Computed values

Q: What does DD-RSH-CAM give for RbZnP [P6₃/mmc, hexagonal]?
A: The computed VBM–CBM gap is 1.64 eV.

Task: estimate the LDA result for Sr3S2Se [P-3m1].
Answer: computed VBM–CBM gap 1.96 eV

Task: estimate the HSE06 result for CdHg₂Cu₂Te₅ [R3m, rhombohedral].
Answer: computed VBM–CBM gap 0.00 eV

Q: What does r2SCAN+SOC give for FeCoNi2 [P4/mmm]?
A: The computed VBM–CBM gap is 0.00 eV.

Q: What does LDA give for half-Heusler TiIrAs?
A: The computed VBM–CBM gap is 0.86 eV.

Task: estimate the HSE06 result for Ru₄NiPd₃Si₄ [I4̄2m, tetragonal].
Answer: computed VBM–CBM gap 0.00 eV

In experiments on CuCNS (P63mc), the band gap is 3.6 eV.
Task: estimate the GGA-PBEsol result for CuCNS [P6₃mc, hexagonal].
Answer: computed VBM–CBM gap 1.83 eV

Task: estimate the DD-RSH-CAM result for Al2SSeTe [Cm].
Answer: computed VBM–CBM gap 2.59 eV

Q: What does HSE06 give for CsLi2P [R-3m]?
A: The computed VBM–CBM gap is 1.26 eV.

Q: What does HSE06 give for Y₃ScC₂S₂ [P3m1, trigonal]?
A: The computed VBM–CBM gap is 0.62 eV.

Q: What does CAM-B3LYP give for AcAgOS [P4/nmm, tetragonal] (on the lattice of AcAgOSe)?
A: The computed VBM–CBM gap is 4.72 eV.

Task: estimate the HISS+SOC result for Ru₅Ni [P6̄m2, hexagonal] (on the lattice of Ru5Pt).
Answer: computed VBM–CBM gap 0.00 eV

Task: estimate the GW (G0W0 from r2SCAN) result for Tl₂PtBr₅Cl [I4mm, tetragonal].
Answer: computed VBM–CBM gap 2.88 eV

In the lab, MoSe2 (3-layer polytype, R3m) shows an optical gap of 1.51 eV (nanostructure, 2 layers, photoluminescence).
Q: What does DD-RSH-CAM give for 3R-MoSe2 [R3m] (+1.5% uniaxial strain along [1-100], other dimensions held)?
A: The computed VBM–CBM gap is 1.43 eV.

Q: What does RS-DDH+SOC give for ordered MgS₀.₂Se₀.₂Te₀.₆ [R3m, rhombohedral]?
A: The computed VBM–CBM gap is 2.70 eV.

Task: estimate the LAK result for Mg2CdZn2Se5 [R3m] (+1.5% biaxial strain in the (0001) plane, other dimensions held).
Answer: computed VBM–CBM gap 2.04 eV

Q: What does HSE06 give for BaY₂Ag₃ [P4/mmm, tetragonal]?
A: The computed VBM–CBM gap is 0.00 eV.

Q: What does HSE06 give for SrMg₂Zr₂O₇ [Imm2, orthorhombic] (on the lattice of SrMg2Ti2O7)?
A: The computed VBM–CBM gap is 5.07 eV.

Q: What does GGA-PBEsol give for AlB₂As₃ [Cm, monoclinic] (remark: doubtful: it relaxed to a cell whose proportions differ from the given one's by over 8%)?
A: The computed VBM–CBM gap is 0.10 eV.

Q: What does M11 give for ordered Ge₀.₅Si₀.₅C [P6̄m2, hexagonal] (-1% uniaxial strain along [11-20])?
A: The computed VBM–CBM gap is 6.52 eV.

Q: What does r²SCAN give for ordered Sc₀.₂₅In₀.₂₅Al₀.₅N [R3̄m, rhombohedral] (at 10 GPa)?
A: The computed VBM–CBM gap is 1.92 eV.

Task: estimate the MS0 result for VNiPt2 [P4/mmm].
Answer: computed VBM–CBM gap 0.00 eV

Task: estimate the r2SCAN+rVV10 result for NiCo₃Si₄ [R3, rhombohedral].
Answer: computed VBM–CBM gap 0.00 eV

Task: estimate the HSE06 result for PtSiS [Pca2₁, orthorhombic].
Answer: computed VBM–CBM gap 1.81 eV

Task: estimate the GGA-PBEsol result for HgZnCdSe3 [Cc] (-1% uniaxial strain along [010]) (remark: doubtful: the gap is so narrow that the bands may be crossed or inverted).
Answer: computed VBM–CBM gap 0.13 eV

Task: estimate the evGW@r2SCAN result for GeSi₂ [P3̄m1, trigonal] (-0.5% biaxial strain in the (0001) plane).
Answer: computed VBM–CBM gap 1.09 eV

Task: estimate the HISS result for Bi₃S₃O₂ [I4/mmm, tetragonal] (+1.5% uniaxial strain along [100]).
Answer: computed VBM–CBM gap 0.91 eV

Q: What does QSGW give for AlB₂N₃ [I4̄m2, tetragonal]?
A: The computed VBM–CBM gap is 5.39 eV.

Q: What does vdW-DF-cx give for YSc₂InN₄ [Pmm2, orthorhombic] (+2% biaxial strain in the (010) plane, other dimensions held)?
A: The computed VBM–CBM gap is 0.67 eV.

Task: estimate the LDA result for SrO₂ [Immm, orthorhombic].
Answer: computed VBM–CBM gap 1.99 eV

Measurements on TlInTe2 (I4/mcm) at ambient pressure find a band gap of 0.86 eV (indirect).
Q: What does WC give for TlSe-type TlInTe₂ (at 1.5 GPa)?
A: The computed VBM–CBM gap is 0.00 eV.

Task: estimate the AM05+U result for HfSn₂O₆ [P3̄1m, trigonal].
Answer: computed VBM–CBM gap 3.02 eV